TlGaSeTe in R3m by HSE12 → theoretical lowest direct bandgap 0.262 eV
Na3TaS4 in I-42m by WC → theoretical lowest direct bandgap 2.982 eV
C₅H₉NO₃S in P1 by rVV10 → theoretical lowest direct bandgap 3.987 eV
C₄H₂₀Cl₆Ir₂O₆ in P-1, uniaxial strain ∥ [100]: -3% by rVV10 → theoretical lowest direct bandgap 1.922 eV
CdSiP₂ chalcopyrite, uniaxial ε_[110] = -2.4%, ε⊥ = 0 by evGW0@PBEsol → theoretical lowest direct bandgap 1.875 eV; vs observed: unstrained CdSiP2 (chalcopyrite, I-42d): smallest direct gap = 2.65 eV (293 K, thermoreflectance)
ordered In₀.₄Ga₀.₆P₀.₈As₀.₂ in Cm, under an applied pressure of 2 GPa by HSE06 hybrid DFT → theoretical lowest direct bandgap 1.869 eV
ordered In₀.₆Al₀.₄P in R3m, biaxial ε∥ = -1%, (11-20) plane by optPBE-vdW → theoretical lowest direct bandgap 1.243 eV; vs observed: In0.6Al0.4P (alloy, P63mc): band gap = 2.23 eV (nanostructure, 300 K, photoluminescence)
cubic ZrO2 in Fm-3m by DFT-LDA → theoretical lowest direct bandgap 3.708 eV; vs observed: ZrO2 (monoclinic, P21/c): smallest direct gap = 5.3 eV (electron energy loss spectroscopy)